{"formula": "rhombohedral AlIrCa2", "sg": "R3m", "case": "wavelength: 633, thickness: 10", "xc": "r²SCAN, from the optical spectrum", "plasma energy of the free electrons [eV]": 3.90}
{"formula": "Ag4Hf3S8", "sg": "P4332", "xc": "r²SCAN", "formation energy [eV/atom]": -1.11}
{"formula": "orthorhombic As2O", "sg": "Pmmn", "xc": "r²SCAN", "volume [Å³/atom]": 22.5}
{"formula": "Rb2SrHfO4", "sg": "Pc", "xc": "r²SCAN, of the electrons alone, at long wavelengths", "refractive index": 1.647, "birefringence": 0.011}
{"formula": "schiavinatoite (NbBO4)", "xc": "optB86b-vdW", "volume [Å³/atom]": 8.9, "experimental value": "volume 8.81 Å³/atom (diffraction)"}
{"formula": "MgCu2Ga", "sg": "Fm-3m", "xc": "r²SCAN", "formation energy [eV/atom]": -0.14}
{"formula": "orthorhombic InCaI3", "sg": "Cmcm", "xc": "a fit to the RPA's screening (on r²SCAN's bands)", "inverse range of the screening [Å⁻¹]": 1.15}
{"formula": "monoclinic Ca8Si19O40F12", "sg": "P2", "xc": "r²SCAN", "magnetic moment [μB/atom]": 0.00}
{"formula": "Ca2IrSiI", "sg": "R3m", "xc": "r²SCAN", "magnetic moment [μB/atom]": 0.00}
{"formula": "tetragonal Pd2BaAs2", "sg": "P4/mmm", "xc": "GGA-PBEsol", "phonon-limited resistivity at 300 K along the best direction [μΩ cm]": 33.57, "ratio of the highest to the lowest resistivity by direction": 1.98, "phonon-limited resistivity at 77 K by Ziman's formula [μΩ cm]": 8.30, "rise of the phonon-limited resistivity with temperature at 300 K [% per K]": 0.35, "Drude lifetime of the electrons at 300 K [fs]": 7.1, "plasma energy in PBEsol [eV]": 4.15}
{"formula": "orthorhombic AlOs3Ru2B4", "sg": "Pmmm", "xc": "r²SCAN", "density [g/cm³]": 12.81, "cohesive energy [eV/atom]": 6.76, "states at Fermi level [per eV per atom]": 0.341}
{"formula": "BaCuTeF", "sg": "P4/nmm", "xc": "r²SCAN+rVV10", "volume [Å³/atom]": 22.5}
{"formula": "cubic RhCaKH6", "sg": "F-43m", "xc": "HSE", "calculated least direct gap [eV]": 4.46}
{"formula": "trigonal SnAg2Na2", "sg": "P-3m1", "xc": "r²SCAN", "formation energy [eV/atom]": -0.04}
{"formula": "NaLiS2", "sg": "P63/mmc", "xc": "r²SCAN", "magnetic moment [μB/atom]": 0.00}
{"formula": "monoclinic CdCaB8O14", "sg": "Pm", "xc": "r²SCAN", "magnetic moment [μB/atom]": 0.00}
{"formula": "monoclinic AlRbSe2", "sg": "C2/c", "case": "temperature: 300", "xc": "Boltzmann equation in PET-MAD, on a structure that the potential relaxed and DFT didn't", "share of the lattice thermal conductivity that is tunnelling between modes at 300 K by the Boltzmann equation in a learned potential [%]": 12, "share of the heat-carrying phonons' scattering that is by four-phonon collisions at 300 K by the Boltzmann equation in a learned potential [%]": 17, "free path beyond which half of the heat is carried at 300 K by the Boltzmann equation in a learned potential [nm]": 4.3}
{"formula": "monoclinic HBO2", "sg": "P2_1", "case": "gap: G0W0, wavelength: 157, thickness: 500", "xc": "r²SCAN+rVV10 with independent particles and G0W0's gap, where absorption reaches 1 per μm", "remark": "0.34 eV above the gap", "photon energy at which absorption reaches 1 per μm [eV]": 11.20}
{"formula": "orthorhombic Al4NiSc", "sg": "Cmcm", "xc": "r²SCAN", "resistivity at 300 K [μΩ cm]": 17.6}
{"formula": "ThNF", "sg": "P4/nmm", "xc": "HSE", "calculated least direct gap [eV]": 4.03, "experimental value": "ThNF (R-3m): band gap 3.0 eV (approximate experimental value)"}
{"formula": "tetragonal In4GeO4", "sg": "I-4", "xc": "r²SCAN", "magnetic moment [μB/atom]": 0.00}
{"formula": "monoclinic RbSbSe2", "sg": "C2/c", "xc": "DD-r²SCANH with spin-orbit coupling", "calculated band gap [eV]": 2.40}
{"formula": "ThBeSi", "sg": "I41md", "xc": "GGA-PBEsol", "volume [Å³/atom]": 18.6}
{"formula": "tetragonal PdSrN", "sg": "P4_2/mmc", "xc": "rev-vdW-DF2", "density [g/cm³]": 6.17, "energy above competing phases [meV/atom]": 51, "states at Fermi level [per eV per atom]": 0.41}